monoclinic barium metastannate in C2/c, #15, (001) surface plane, 11.0 Å thick | DFT-HSE06 | calculated direct band gap: 3.398 eV; vs lab value: bulk BaSnO3 (cubic perovskite, Pm-3m): smallest direct gap 3.57 eV (single crystal, 300 K, STEM-EELS)
orthorhombic In2SnTeO8 in Cmmm, #65, (010) surface plane, 10.5 Å thick | DFT-HSE06 | calculated direct band gap: 2.773 eV
monoclinic BiSb5SeTe8 in Cm, #8, freestanding sheet, 2-layer-thick film | HSEsol | calculated direct band gap: 0.754 eV
o-silicon diphosphide in Pnma, #62, freestanding sheet, 3-layer-thick film | EV93 | calculated direct band gap: 1.554 eV; vs lab value: bulk SiP2 (orthorhombic layered, Pnma): smallest direct gap 2.26 eV (polarisation-resolved reflectance contrast)
monoclinic K2PbSSe in P21/m, #11 | DFT-HSE06 | calculated direct band gap: 1.961 eV
hexagonal YFBr2 in P63/mmc, #194, freestanding sheet, 1 layer thick | HSE06+D3 | calculated direct band gap: 5.220 eV
orthorhombic Zn2NI in Pnma, #62, (001) surface plane, 11.8 Å thick | HISS | calculated direct band gap: 3.442 eV
Ag2CdGeSe2Te2 in Fmm2 | DFT-HSE06 | calculated direct band gap: 0.437 eV
Sn3O4 in P21/c | rev-vdW-DF2 | calculated direct band gap: 2.314 eV
orthorhombic ordered Rb0.6Li0.4I in Immm, #71 | r²SCAN+D3(BJ)-ATM | calculated direct band gap: 4.303 eV
orthorhombic Pb2CdS3 in Immm, #71, (001) surface plane, 6.1 Å thick | DFT-HSE06 | calculated direct band gap: 0.565 eV
monoclinic AuAlS2 in P2/c, #13, (110) surface plane, 9.4 Å thick | DFT-r2SCAN | calculated direct band gap: 1.628 eV
orthorhombic NaAgN2O4 in Fdd2, #43, (010) surface plane, 8.3 Å thick | DFT-HSE06 | calculated direct band gap: 4.169 eV
orthorhombic Pd2Se3 in Cmcm, #63, freestanding sheet, 3-layer-thick film | GW (G0W0@r²SCAN) | calculated direct band gap: 0.975 eV
MgCdHgS3, (010) surface slab, t_film ≈ 8 Å, surface ∥ parent {100}_tet, Te replacing the outermost S | DFT-HSE06 | calculated direct band gap: 1.576 eV
monoclinic Bi3SbS2Te4 in Pm, #6, freestanding sheet, 1 layer thick | HSE06+D3 | calculated direct band gap: 1.448 eV
hexagonal HfPo in P63/mmc, #194, (10-10) surface plane, 6.4 Å thick | HSEsol | calculated direct band gap: 0.675 eV
chalcopyrite MgSnSb2, (110) surface plane, 4.6 Å thick | DFT-HSE06 | calculated direct band gap: 1.410 eV
orthorhombic BaNiGe in Pnma, #62, (010) surface plane, 4.2 Å thick | r²SCAN+rVV10 | calculated direct band gap: 0.278 eV
trigonal MgPb2Se3 in P-3m1, #164, (10-10) surface plane, 10.8 Å thick | WC | calculated direct band gap: 0.820 eV
hexagonal ordered CaCuP0.5As0.5 in P-6m2, #187, (11-20) surface plane, 4.1 Å thick | DFT-HSE06 | calculated direct band gap: 1.665 eV
tetragonal ordered BeSn0.5Si0.5P2 in I-4, #82, (100) surface plane, 10.5 Å thick | DFT-HSE06 | calculated direct band gap: 0.625 eV
RbBS2 in R-3c, (10-11) surface, 11.2 Å film | DFT-HSE06 | calculated direct band gap: 3.522 eV
rhombohedral CdZn2S3 in R3m, #160, (11-20) surface plane, 3.9 Å thick | DFT-HSE06 | calculated direct band gap: 3.720 eV